Calculated properties

* ordered Ge0.3Si0.7 (space group R3m, No. 160): Tersoff (force field) K0 91 GPa
* Pt (space group Fm-3m): PBEsol K0 291 GPa; vs observed: bulk modulus 278.3 GPa (298 K, isothermal)
* InGaSe2 (space group P-6m2): optB88-vdW K0 29 GPa
* SrInPb (space group Pnma): MACE-MPA-0 (machine-learned potential) K0 28 GPa
* ordered AlTe0.25Se0.5S0.25 (space group P3m1, No. 156): MACE-MPA-0+D3(BJ) (machine-learned potential) K0 28 GPa
* ZrTaInC (space group P-6m2, No. 187): PET-OMat-S (machine-learned potential) K0 136 GPa
* TaTiSi2 (space group R-3m, No. 166): PET-OMat-S (machine-learned potential) K0 127 GPa
* ordered In0.5Ga0.5Sb (space group P3m1, No. 156): LDA K0 50 GPa
* ordered K1.5Li1.5P0.5As0.5 (space group R3m, No. 160): PET-MAD-S 1.6 (machine-learned potential) K0 19 GPa
* TiMo3N4 (space group P-6m2): PBEsol K0 354 GPa
* Ta (space group Im-3m, No. 229): PBEsol K0 209 GPa; vs observed: bulk modulus 197 GPa (polycrystal, 293 K)
* h-ScN (space group P63/mmc, No. 194): PBE K0 158 GPa; vs observed: ScN (Fm-3m): bulk modulus 221 GPa (powder, synchrotron XRD in a diamond anvil cell to 53.9 GPa)
* ordered CdSe0.75Te0.25 (space group Pmm2, No. 25): PET-MAD-S 1.6 (machine-learned potential) K0 44 GPa
* Ge3SSeTe (space group P3m1, No. 156): PBEsol K0 49 GPa
* AuGa2 (space group Fm-3m): PBE K0 70 GPa
* NbP (space group I41md): CHGNet 0.3.0 (machine-learned potential) K0 159 GPa; vs observed: bulk modulus 207 GPa (synchrotron XRD in a diamond anvil cell)